We ran HSEsol on MgZrZn (P4/nmm, No. 129) and found that its calculated band gap is 0.0 eV.
Experimentally, Mg3NSb (Pm-3m) has a smallest direct gap of 1.3 eV (film, 295 K, optical absorption onset). When Mg3NSb (Pm-3m, No. 221) (at 15 gigapascals) is calculated with DD-r²SCANH, the calculated band gap is 1.6 eV.
When PtS2Cl6 (P-1) (at 8 GPa) is calculated with LAK, the calculated band gap is 2.0 eV.
When Sr2CuAgF8 (Fmmm, No. 69) is calculated with HSEsol, the calculated band gap is 2.8 eV.
Experimentally, unstrained CdSiP2 (chalcopyrite, I-42d) has a band gap of 2.2 eV (0 K). When chalcopyrite CdSiP2 ((001) plane strained biaxially by -0.5%) is calculated with LDA, the calculated band gap is 1.3 eV.
We ran HSEsol+SOC on YNi2Al (P4/mmm, No. 123) and found that its calculated band gap is 0.0 eV.
We ran HSE06+D3(BJ) on Nb2ZnCl6 (C2/m, No. 12) and found that its calculated band gap is 0.0 eV.
We ran HSE06 on BaVZnF6 (P312, No. 149) and found that its calculated band gap is 2.8 eV.
We ran HSE12s+SOC on La3FeBi (R3m, No. 160) ((0001) plane strained biaxially by -2%) and found that its calculated band gap is 0.0 eV.
When Li2KInCl6 (R-3, No. 148) is calculated with optB88-vdW, the calculated band gap is 3.6 eV.
When K2MgH3F (Immm, No. 71) (at 6 gigapascals) is calculated with PBEsol, the calculated band gap is 3.7 eV.
We ran AK13 on Ag2Bi2S3Se (C2, No. 5) and found that its calculated band gap is 1.3 eV.